At the HSE06 hybrid DFT level, CdTaNO2 (P4mm) shows a volume of 13.3 Å³ per atom. At the HISS level, LiGa3 (Pm-3m) shows a volume of 16.0 Å³ per atom. At the r²SCAN+rVV10 level, α-SnSe (Pnma) shows a volume of 27.4 Å³ per atom. Experiment gives SnSe (Fm-3m) a volume of 27.27 Å³/atom (diffraction). At the DFT (PBEsol) level, Mg2BeZn2Te5 (I-4m2, #119) shows a volume of 28.7 Å³ per atom. According to HSE06+D3(BJ), KrF3 (P21/c) (at 1 GPa) has a volume of 16.2 Å³ per atom. At the SevenNet-l3i5 (machine-learned potential) level, SrTa2O6 (C2/m, #12) shows a volume of 15.1 Å³ per atom. Experimentally, SrTa2O6 (Pnma) has a volume of 13.12 Å³/atom (diffraction). According to LAK, PtSbS (P213, #198) has a volume of 21.7 Å³ per atom. According to PET-MAD-S 1.6 (machine-learned potential), BeSiN2 (Pca21, #29) has a volume of 8.5 Å³ per atom. As measured, BeSiN2 (Pna21) has a volume of 8.36 Å³/atom (diffraction). According to HSE06 hybrid DFT, Na3Ag3Sb2 (R-3m) has a volume of 26.5 Å³ per atom. At the DFT (PBEsol) level, Co2Pt3Pd2 (C2/m) (spins ferromagnetic) shows a volume of 13.8 Å³ per atom. According to mBEEF, ordered LaCuAl0.5In0.5Ga2 (Pmm2, #25) (+1.5% (100) biaxial strain) (remark: doubtful: the cell isn't fully relaxed) has a volume of 20.1 Å³ per atom. According to r2SCAN meta-GGA, LaCoZn3 (Pm-3m, #221) (at 10 GPa) has a volume of 17.5 Å³ per atom. According to DFT (PBEsol), MnGa4 (Im-3m, #229) (remark: not the ground state) has a volume of 16.7 Å³ per atom. According to HSE06 hybrid DFT, CaInI3 (R3m, #160) has a volume of 48.3 Å³ per atom. According to HSE06+D3, C2H8FN4O4P (Cc) (-1% uniaxial strain along [001]) has a volume of 9.2 Å³ per atom. In the lab, unstrained C2H8FN4O4P (Cc) shows a volume of 9.40 Å³/atom (120 K, diffraction). At the MACE-MPA-0 (machine-learned potential) level, Ti3Mo2Al (P4/mmm, #123) shows a volume of 16.1 Å³ per atom. At the DFT (PBEsol) level, D022 VAl3 shows a volume of 14.4 Å³ per atom. According to r2SCAN meta-GGA, Rb3TaSe4 (I-43m, #217) has a volume of 36.4 Å³ per atom. According to r2SCAN meta-GGA, Nb4ZnC2As (P-6m2, #187) has a volume of 14.5 Å³ per atom. At the r2SCAN meta-GGA level, double perovskite Sr2FeNbO6 (I4/m, #87) (remark: not the ground state) shows a volume of 12.5 Å³ per atom. According to DFT (PBEsol), TaNbAu8Ag2 (P4/mmm) (-0.75% uniaxial strain along [001]) has a volume of 16.9 Å³ per atom. At the HSE06 hybrid DFT level, Ba2TaO4 (I4/mmm, #139) shows a volume of 15.9 Å³ per atom. At the optPBE-vdW level, In2Ga5PSb6 (R3m) (at 1.5 GPa) shows a volume of 29.9 Å³ per atom. According to r²SCAN+rVV10, ZrPt4S7Se3 (P3m1) has a volume of 20.1 Å³ per atom.